We ran PBE on Zr2Ti2Hf3Si5 (space group C2) (at 6 GPa) and found that its average DOS within approximately ±0.4 eV of the Fermi level is 0.687 states/eV per atom. We ran LDA on In2NP (space group P-6m2) and found that its mean Fermi speed is 2.325 10⁵ m/s. When trigonal Te (space group P3121) (-0.75% biaxial strain in the (0001) plane) is calculated with SevenNet-l3i5+D3(BJ) (machine-learned potential), the lowest zone-centre optic mode frequency (negative when imaginary) is 57.48 cm^-1. When DyFeCo4 (space group P-6m2) (+0.5% biaxial strain in the (0001) plane) is calculated with PBEsol, the magnetization M is 2.1 μB/atom. When BeZnSe2 (space group P3m1) ([1-100]–[0001] shear strain: +1.5%) is calculated with PET-OMat-S (machine-learned potential), the lowest zone-centre optic mode frequency (negative when imaginary) is 73.72 cm^-1. We ran PBE on stannic oxide (space group P3_221) (remark: doubtful: it includes the strain energy of another functional's geometry) and found that its E_form is -1.3 eV/atom. In experiments on SnO2 (tetragonal, P42/mnm), the formation enthalpy is -580.7 kJ/mol (298 K). When MnWF6 (space group R-3) (biaxially strained by +1.6% in the (0001) plane) is calculated with PBE, the magnetization M is 0.4 μB/atom. When PbSi3C3Sn (space group Pmm2) is calculated with PET-OMAD-S (machine-learned potential), the polycrystalline shear modulus in the Voigt-Reuss-Hill approximation is 77.97 GPa and the polycrystalline Young's modulus (Hill) is 192.8 GPa. We ran r2SCAN on Zn2SSe (space group Cm) (-0.5% biaxial strain in the (100) plane) and found that its electron band mass is 0.16 m_0. When CuPt-ordered Ga2PAs is calculated with GFN1-xTB (tight binding), the elastic constant C44 is 30.71 GPa, the Poisson's ratio (Hill) is 0.270, the hardness (Vickers, empirical estimate) is 5.181 GPa, the isotropic aggregate V_P is 4.973 km s⁻¹, the v_t (polycrystal) is 2.793 km s⁻¹ and the Θ_D (elastic) is 324.6 K. We ran PBEsol on a sheet of W2MoS4Se2 (+4% biaxial strain in its plane) (remark: doubtful) and found that its electron affinity is 4.7 eV. When CdZn5S5Se (space group P3m1) is calculated with PBE+D3 (remark: without LO-TO splitting), the highest-frequency Γ mode without LO–TO splitting is 367 cm^-1. We ran GFN1-xTB (tight binding) on Ga3P2As (space group Imm2) (on the lattice of In3P2As) and found that its compression modulus is 28 GPa. When RuCo (space group P3m1) (+2% biaxial strain in the (0001) plane, other dimensions held) is calculated with PBEsol, the magnetization M is 0.6 μB/atom. We ran PBEsol on NaHg2 (space group Fd-3m) and found that its average DOS within approximately ±0.2 eV of the Fermi level is 0.360 states/eV per atom. We ran MACE-MPA-0 (machine-learned potential) on SiGe (space group R-3m) (-1.5% (11-20) biaxial strain, out-of-plane dimension fixed) and found that its strain-induced change in total energy is 6.050 meV atom⁻¹ and its half-trace of the in-plane stress tensor (compression negative) is -3.092 GPa. When Ru4PtCu4Al3 (space group Cm) (biaxially strained by -2% in the (001) plane) is calculated with MACE-MPA-0 (machine-learned potential), the cell volume per atom is 13 Å³/atom. We ran PET-OMat-S (machine-learned potential) on ZrWN2 (space group P-6) (biaxially strained by -1% in the (0001) plane) and found that its strain-induced change in total energy is 4.252 meV atom⁻¹ and its half-trace of the in-plane stress tensor (compression negative) is -5.815 GPa. When ZrTaSi4 (space group Amm2) is calculated with PBEsol, the average DOS within approximately ±0.2 eV of the Fermi level is 0.447 states/eV per atom. We ran r2SCAN on β-tin Si (space group I41/amd) (-2.4% uniaxial strain along [110]) and found that its average DOS within approximately ±0.2 eV of the Fermi level is 0.328 states/eV per atom, its mean Fermi speed is 13.03 10⁵ m/s, its strain-induced change in total energy is 7.508 meV atom⁻¹ and its σ (uniaxial, tension positive) is -6.551 GPa. When WMo2 (space group P-3m1) (biaxially strained by +3.6% in the (0001) plane) is calculated with r2SCAN, the lowest zone-centre optic mode frequency (negative when imaginary) is 158.7 cm^-1. We ran r2SCAN on In2Ni2Ga2O9 (space group Pbam) and found that its magnetization M is 0.1 μB/atom. When Ir4ZnAlB4 (space group C2/m) is calculated with PBEsol, the E_form is -0.4 eV/atom. We ran r2SCAN on SbNbTe4 (space group Cmmm) (remark: doubtful: it includes the strain energy of another functional's geometry) and found that its E_form is 0.0 eV/atom. When Zr3TiO8 (space group C222) (biaxially strained by -2.25% in the (100) plane) is calculated with PBEsol, the strain-induced change in total energy is 8.003 meV atom⁻¹ and the half-trace of the in-plane stress tensor (compression negative) is -4.091 GPa. When Ca2BrI3 (space group P3m1) (on the lattice of Pb2BrI3) is calculated with PBE+D3(BJ) (remark: without LO-TO splitting), the highest-frequency Γ mode without LO–TO splitting is 214 cm^-1. We ran PET-MAD-S 1.6+D3(BJ) (machine-learned potential) on D019 Ti3Ga (-0.75% uniaxial deformation along [11-20]) (remark: without LO-TO splitting) and found that its highest-frequency Γ mode without LO–TO splitting is 297 cm^-1. We ran PET-MAD-S 1.6 (machine-learned potential) on TaW2Mo2 (space group Cm) and found that its lowest zone-centre optic mode frequency (negative when imaginary) is 126.2 cm^-1. We ran MACE-MPA-0 (machine-learned potential) on AuSn2 (space group Fm-3m) and found that its cell volume per atom is 26 Å³/atom. Measurements on AuSn2 (Pbca) find a volume of 23.88 Å³/atom (diffraction). We ran LDA on CdHgSeTe (space group R3m) (at 1 GPa) (remark: without LO-TO splitting) and found that its highest-frequency Γ mode without LO–TO splitting is 175 cm^-1. When PdAu (space group Imm2) is calculated with r2SCAN, the theoretical density is 15.52 g/cm³, the mean distance to the closest neighbouring atom is 2.820 Å, the lattice parameter a is 4.015 Å, the b-axis lattice constant is 4.024 Å and the length of lattice vector c is 16.07 Å. When Ga5AlAs6 (space group C222) (biaxially strained by +2% in the (001) plane) is calculated with PBE, the lattice parameter a is 5.878 Å, the b-axis lattice constant is 17.63 Å, the length of lattice vector c is 5.660 Å, the theoretical density is 4.672 g/cm³, the mean distance to the closest neighbouring atom is 2.510 Å and the d_min(Al–first shell) is 2.502 Å.